DFT results

According to r²SCAN, Ta9Fe21Al10 [P4/m] has a V/N of 12.5 Å³/atom.

According to HSE06+D3, chalcopyrite copper gallium telluride has a V/N of 26.2 Å³/atom.

At the r²SCAN level, Au2Pd7O10 [P-1] shows a V/N of 13.1 Å³/atom.

At the r²SCAN+rVV10 level, Zn3TeSe2 [Cc] shows a V/N of 24.2 Å³/atom.

According to r²SCAN, MoNb6TiC8 [Fm-3m] has a V/N of 11.0 Å³/atom.

At the r²SCAN+rVV10 level, SnCa4O5 [I4] shows a V/N of 14.2 Å³/atom.

At the r²SCAN level, GaIn6 [P4/mmm] shows a V/N of 25.9 Å³/atom.

At the r²SCAN level, AgMg4Ba [Pmma] shows a V/N of 27.8 Å³/atom.

In the lab, Cu3As (P-3c1) shows a volume of 13.48 Å³/atom (diffraction). At the r²SCAN level, Cu3As [P63cm] shows a V/N of 13.3 Å³/atom.

At the r²SCAN level, PdSr3O4 [Pbam] shows a V/N of 16.5 Å³/atom.

At the r²SCAN level, Mn2CrLi8Si6F6 [I4/mmm] shows a V/N of 10.1 Å³/atom.

Experiment gives HgSe (F-43m) a volume of 27.98 Å³/atom (diffraction). According to HSE06+D3, wurtzite mercury selenide [P63mc] (non-spin-polarized) has a V/N of 28.2 Å³/atom.

At the r²SCAN level, K2Ge2TaNbO10 [Pna21] shows a V/N of 15.5 Å³/atom.

According to r²SCAN, bismuth iron chromium oxide [P21] has a V/N of 12.0 Å³/atom.

At the r²SCAN+rVV10 level, CoGeTe [P21/c] shows a V/N of 17.7 Å³/atom.

According to HSEsol, ZnAg2O2 [I4/mmm] has a V/N of 20.2 Å³/atom.

At the r²SCAN level, In2Zr6N [Fm-3m] shows a V/N of 20.3 Å³/atom.

According to r²SCAN, SnAlCo4Mn2 [R-3m] has a V/N of 12.3 Å³/atom.

In the lab, MgTi2O5 (Cmcm) shows a volume of 11.37 Å³/atom (diffraction). According to r²SCAN, karrooite (MgTi2O5) [Cmcm] has a V/N of 11.0 Å³/atom.

According to r²SCAN, Ir4NiW5 [P21/m] has a V/N of 14.5 Å³/atom.

At the r²SCAN level, La5Si3O13 [P63/m] shows a V/N of 14.2 Å³/atom.

At the r²SCAN level, Al3Os2MnGe2 [P4/mmm] shows a V/N of 13.8 Å³/atom.

Experiment gives Cs2Mo2O7 (P21/c) a volume of 19.39 Å³/atom (293 K, diffraction). At the r²SCAN+U level, cesium dimolybdate [Cc] shows a V/N of 20.4 Å³/atom.

At the r²SCAN level, Sr3La4C14 [Immm] shows a V/N of 17.7 Å³/atom.